First-principles data

formula & space group & case & theory & V/N [Å³/atom] & experiment \\
\hline
YScV$_2$O$_8$ & I$\bar{4}$, tetragonal & - & AM05 & 11.1 & - \\
Ge$_2$Sn$_4$SiC & Amm2, orthorhombic & under uniaxial strain of +1.6% in the [100] direction & MS0 & 25.2 & - \\
ZnSe & R3m & +1% biaxial strain in the (0001) plane & r2SCAN meta-GGA & 23.1 & unstrained ZnSe (F-43m): volume 22.76 Å³/atom (diffraction) \\
Mg$_5$CdO$_6$ & P4/mmm, tetragonal & - & r2SCAN meta-GGA & 10.1 & - \\
HfZr$_2$S$_2$Se$_4$ & P3m1, trigonal & P = 3 GPa & MACE-MPA-0+D3(BJ) (machine-learned potential) & 22.0 & - \\
Cd5MgS4Te2 & P3m1 & - & PET-OMat-S (machine-learned potential) & 28.8 & - \\
GeAs & C2/m, monoclinic & - & DFT-LDA & 22.6 & - \\
Y$_2$MnFe$_3$Al$_4$C$_2$ & Fmmm, orthorhombic & - & HSE06 hybrid DFT & 13.5 & - \\
MgCdPt2In2 & P-4m2 & +2% biaxial strain in the (001) plane & PET-OMAD-S (machine-learned potential) & 21.5 & - \\
YCo$_2$Si$_2$ & I4/mmm, tetragonal & - & PET-OMat-S (machine-learned potential) & 14.6 & - \\
Y$_2$RuPdZn & Imm2, orthorhombic & - & HSEsol & 19.7 & - \\
CoNi$_3$Cu$_8$ & P$\bar{3}$m1, trigonal & - & EAM (force field) & 11.5 & - \\
SnSi3 & P-3m1 & at 4.5 GPa & PET-OMat-S (machine-learned potential) & 22.6 & - \\
SnCdS2 & P3m1 & - & HSE06 hybrid DFT & 25.9 & - \\
PbGe$_7$ & I$\bar{4}$2m, tetragonal & - & PET-OMAD-S (machine-learned potential) & 24.8 & - \\
rocksaline MgMoN$_2$ & - & biaxial ε$_∥$ = +3%, (10$\bar{1}$0) plane & rev-vdW-DF2 & 10.1 & unstrained MgMoN2 (P63/mmc): volume 9.68 Å³/atom (298 K, diffraction) \\
Hf$_2$Ti$_2$C & P$\bar{3}$m1, trigonal & - & HSEsol & 16.7 & - \\
TlNbO$_4$ & Pnc2, orthorhombic & - & DFT (PBEsol) & 12.8 & - \\
Ca$_3$SrTaNbO$_9$ & P3m1, trigonal & - & r2SCAN meta-GGA & 15.1 & - \\
CaRh$_2$C$_2$ & Fddd, orthorhombic & - & r2SCAN meta-GGA & 13.6 & - \\
NbVO5 & Pmn21 & +2.4% biaxial strain in the (001) plane & DFT (PBEsol) & 13.4 & - \\
BSCl & P2$_1$/m, monoclinic & - & vdW-DF3-opt1 & 18.2 & - \\
AgGa$_3$As$_2$Se$_2$ & P$\bar{4}$m2, tetragonal & - & DFT (PBEsol) & 23.6 & - \\
B5N3PAs & Imm2 & +1.5% biaxial strain in the (100) plane & r2SCAN meta-GGA & 8.6 & - \\
ZrPd$_2$ & I4/mmm, tetragonal & - & r2SCAN meta-GGA & 17.2 & - \\
BaPdSb2 & Cmcm & - & optPBE-vdW & 29.3 & - \\
BaMgIn$_3$ & I$\bar{4}$m2, tetragonal & biaxial ε$_∥$ = -0.5%, (001) plane & r2SCAN meta-GGA & 29.3 & - \\
fcc Cu & - & under uniaxial strain of +2% in the [001] direction & r2SCAN meta-GGA & 11.5 & unstrained Cu (Fm-3m): volume 11.83 Å³/atom (diffraction) \\
hexagonal TaB$_2$ & - & - & r2SCAN meta-GGA & 9.1 & volume 8.98 Å³/atom (diffraction) \\
Rh$_4$Sn$_3$Pb$_5$ & P$\bar{4}$3m, cubic & - & DFT-LDA & 22.2 & - \\
Ta$_3$VW$_4$ & P4/mmm, tetragonal & - & HSE06 hybrid DFT & 16.2 & - \\
NiTe$_2$ & Pnnm, orthorhombic & - & r2SCAN meta-GGA & 22.8 & NiTe2 (P-3m1): volume 22.94 Å³/atom (diffraction) \\